formula & space group & system & theory & remark & mean atomic volume [Å³ per atom] & measured \\
\hline
MnCo2 & P-3m1, trigonal & uniaxial strain ε = +1% along [1-100] & DFT (PBEsol) & - & 10.1 & - \\
FeIr2Ni & P4/mmm, tetragonal & - & PET-OMat-S (machine-learned potential) & not the ground state & 13.0 & - \\
NaY2ScS4 & C2/m, monoclinic & uniaxial strain ε = +1.5% along [010] & DFT (PBE) & - & 20.7 & - \\
forsterite (dimagnesium silicate) & - & - & DFT (PBEsol) & - & 10.4 & volume 10.37 Å³/atom (295 K, diffraction) \\